DFT results

TaSn2 [P6222], (11-20) surface, 8.9 Å film
functional: HSE06
workfunction: 4.17 eV

monoclinic ordered Hf0.6Ti0.4Se1.6Te0.4 [No. 8], 2D sheet, 1 layer
functional: rev-vdW-DF2
remark: doubtful: it includes the strain energy of another functional's geometry
ΔEf: -1.12 eV atom⁻¹

tetragonal SrMnNiGe2 [No. 119]
functional: r2SCAN
shear sound speed (polycrystalline): 2.712 km/s
Debye temperature from elastic constants: 337.0 K

hexagonal Pt2Sn3 [No. 194], nickel on the tin site (10-fold site), 5.56% Ni
functional: PBEsol+DMFT
long-time d-shell moment in the paramagnet (maximum over sites): 0.496 μB
maximum equal-time d-shell moment: 1.010 μB

monoclinic CoCu4NiAl6 [No. 10]
functional: r2SCAN
mean atomic volume: 12.4 Å3/atom

trigonal Mg2Al2Se5 [No. 164], 2D sheet, 2 layers
functional: PBEsol
E_vac − E_VBM: 4.77 eV

monoclinic MgPbS2(100) slab [No. 12], 5.6 Å film
functional: HSE06
theoretical minimum direct band gap: 2.932 eV

Zr4Ir4FeCoNi2Al4 [I-42m]
functional: GAM
remark: doubtful
ΔEf: -0.60 eV atom⁻¹

tetragonal GaAl2N3(100) slab [No. 119], 7.8 Å film
functional: HISS
theoretical minimum direct band gap: 4.214 eV
experiment: GaAl2N3 (alloy, P63mc): band gap = 4.87 eV (film, optical transmittance and reflectance)

NbCr2Se6, neutral selenium vacancy defect (next to 2 Cr and 1 Nb) in a sheet, 27-atom cell
functional: mBEEF
density of states within about 0.4 eV of the Fermi energy: 0.265 states/eV per atom
spin polarization near the Fermi level: 25.71 %
largest atomic spin magnetic moment: 3.039 μB

Sr2ScTaO6 [C2/m], Re substituting for Ta, 1 in 4
functional: r²SCAN+rVV10
substitution energy E_sub: 5.67 eV

Ta4FeZn [P4/mcc], neutral Fe-on-Zn antisite, 24-atom cell, from the pure elements
functional: HSE06
remark: doubtful: it includes the strain energy of another functional's geometry
ΔEf: 1.37 eV